{"formula": "monoclinic intermetallic Mo₂Ru₇Co₃", "sg": "#6", "case": "shear strain of +2.25% between the [100] and [010] directions", "xc": "HSE06", "calculated energy gap [eV]": 0.00}
{"formula": "RuInO4", "sg": "P21/c", "case": "+3% biaxial strain in the (001) plane", "xc": "PET-OMat-S (machine-learned potential)", "cell volume per atom [Å3/atom]": 12.5}
{"formula": "trigonal rubidium iron gallium fluoride RbFeGaF₆", "sg": "#149", "xc": "rSCAN", "largest local spin magnetic moment μ_spin [Bohr magnetons]": 3.617}
{"formula": "monoclinic lead niobium nitride Pb₂NbN₃", "sg": "#15", "xc": "PBEsol", "average electron effective mass [m_e]": 0.64}
{"formula": "Fe5CoRh2", "sg": "I4/mmm", "xc": "r²SCAN", "calculated energy gap [eV]": 0.00}
{"formula": "tetragonal intermetallic Sc₅Ag₄Tl", "sg": "#123", "xc": "PET-OMat-S (machine-learned potential)", "elastic stiffness constant C44 [GPa]": 42.35, "VRH Poisson's ratio": 0.344, "speed of sound (longitudinal, polycrystalline) [km s⁻¹]": 3.993, "shear sound speed (polycrystalline) [km s⁻¹]": 1.945, "θD^el [K]": 236.0}
{"formula": "tetragonal intermetallic Fe₇Ni", "sg": "#139", "xc": "r²SCAN", "speed of sound (longitudinal, polycrystalline) [km s⁻¹]": 6.115, "shear sound speed (polycrystalline) [km s⁻¹]": 3.256, "θD^el [K]": 478.0}
{"formula": "Zn2MoO5", "sg": "C2", "xc": "HSE06", "calculated Eg^dir [eV]": 3.491}
{"formula": "AuRhGeS4", "sg": "Imma", "case": "-0.75% biaxial strain in the (100) plane", "xc": "HSE06", "longest Au bond length in the first coordination shell [angstrom]": 2.448, "strain perpendicular to the (100) plane [%]": 0.654}
{"formula": "tetragonal platinum zinc phosphide Pt₅ZnP", "sg": "#123", "case": "at 2.5 GPa", "xc": "r²SCAN", "change in cell volume [%]": -1.034}
{"formula": "trigonal strontium magnesium sulfide Sr₂MgS₃", "sg": "#164", "xc": "PET-OMAD-S (machine-learned potential)", "remark": "without LO-TO splitting", "ω_max(Γ) [cm^-1]": 313}
{"formula": "L10 CoPt", "sg": "P4/mmm", "case": "spins 120° spiral", "experimental value": "CoPt (P4/mmm): net moment = 1.2 μB/atom", "xc": "PBEsol", "magnetization M [μB/atom]": 0.00}
{"formula": "monoclinic C₆H₃F₃", "sg": "#15", "xc": "r2SCAN+D4", "average electron effective mass [m_e]": 3.08}
{"formula": "orthorhombic MgYNO", "sg": "#29", "case": "in the unit cell of MgLaNO", "xc": "r²SCAN", "average nearest-neighbor distance [angstrom]": 2.136, "mean distance d_avg of the 5 nearest atoms from the Y site [angstrom]": 2.473}
{"formula": "tetragonal BaScTe₂F", "sg": "#123", "xc": "PBEsol", "cell volume per atom [Å3/atom]": 27.4}
{"formula": "triclinic C₃₆H₃₀N₄", "sg": "#2", "case": "at 2 GPa", "xc": "HSE06+D3(BJ)", "calculated Eg^dir [eV]": 1.266}
{"formula": "PtNi6Cu", "sg": "P4/mmm", "xc": "PBEsol", "remark": "without LO-TO splitting", "ω_max(Γ) [cm^-1]": 285}
{"formula": "HfVMo2N4", "sg": "P3m1", "case": "-0.5% biaxial strain in the (0001) plane", "xc": "SevenNet-0 (machine-learned potential)", "strain energy [meV per atom]": 0.831, "mean in-plane stress σ∥ (positive = tensile) [GPa]": -2.609}
{"formula": "hexagonal RbCdCO₃F", "sg": "#187", "experimental value": "a = 5.21 Å (hexagonal KCaCO3F-type, 300 K, powder XRD)", "xc": "r²SCAN", "crystal density [g/cm^3]": 4.475, "average nearest-neighbor distance [angstrom]": 1.792, "lattice parameter along the a axis [angstrom]": 5.095, "c lattice constant [angstrom]": 4.571, "mean distance d_avg of the 9 nearest atoms from the Rb site [angstrom]": 2.861}
{"formula": "cubic intermetallic IrAl₂", "sg": "#225", "xc": "SCAN", "cell volume per atom [Å3/atom]": 16.4}
{"formula": "TiCu2Al5", "sg": "I4/mmm", "xc": "MACE-MPA-0 (machine-learned potential)", "elastic stiffness constant C44 [GPa]": 72.45, "VRH Poisson's ratio": 0.279, "speed of sound (longitudinal, polycrystalline) [km s⁻¹]": 6.737, "shear sound speed (polycrystalline) [km s⁻¹]": 3.729, "θD^el [K]": 509.0}
{"formula": "rhombohedral InGa₄As₃Sb₂", "sg": "#160", "xc": "LDA", "density of states within about 0.2 eV of the Fermi energy [states/eV per atom]": 0.029}
{"formula": "trigonal HfVSe₂Te₂", "sg": "#156", "xc": "r2SCAN+D3(BJ)", "cell volume per atom [Å3/atom]": 25.5}
{"formula": "orthorhombic O", "sg": "#63", "experimental value": "O2 (solid): density = 1.36 g/cm³", "xc": "rev-vdW-DF2", "crystal density [g/cm^3]": 2.185, "average nearest-neighbor distance [angstrom]": 1.232, "lattice parameter along the a axis [angstrom]": 4.078, "unit-cell parameter b [angstrom]": 7.848, "c lattice constant [angstrom]": 3.039, "average distance from the O site to the atoms in its nearest-neighbour shell [angstrom]": 1.232}
{"formula": "monoclinic intermetallic IrPt₅", "sg": "#12", "case": "at 16 GPa", "xc": "r2SCAN+SOC", "density of states within about 0.2 eV of the Fermi energy [states/eV per atom]": 1.328}
{"formula": "TiS", "sg": "P63/mmc", "experimental value": "volume = 15.18 Å³/atom (diffraction)", "xc": "PBEsol", "cell volume per atom [Å3/atom]": 14.3}
{"formula": "cubic cesium indium bismuth bromide Cs₂InBiBr₆", "sg": "#225", "xc": "BEEF-vdW", "average electron effective mass [m_e]": 0.23}
{"formula": "Hf4MoGe3", "sg": "I4/mcm", "xc": "r²SCAN", "cell volume per atom [Å3/atom]": 17.9}
{"formula": "NaAg3ZrSe2S2", "sg": "Cmm2", "xc": "r²SCAN", "calculated Eg^dir [eV]": 2.003}
{"formula": "hexagonal tantalum tin arsenide Ta₆Sn₂As", "sg": "#189", "xc": "MGGAC", "density of states within about 0.2 eV of the Fermi energy [states/eV per atom]": 0.754}
{"formula": "hexagonal intermetallic Cd₄Pd₂GaAl", "sg": "#187", "case": "+1.2% equibiaxial strain in (0001)", "xc": "SevenNet-l3i5 (machine-learned potential)", "cell volume per atom [Å3/atom]": 19.2}
{"formula": "orthorhombic calcium molybdenum oxide CaMo₂O₅", "sg": "#59", "xc": "r²SCAN", "crystal density [g/cm^3]": 4.972, "average nearest-neighbor distance [angstrom]": 1.945, "lattice parameter along the a axis [angstrom]": 3.348, "unit-cell parameter b [angstrom]": 11.84, "c lattice constant [angstrom]": 5.255, "average distance from the Mo site to the atoms in its nearest-neighbour shell [angstrom]": 1.774}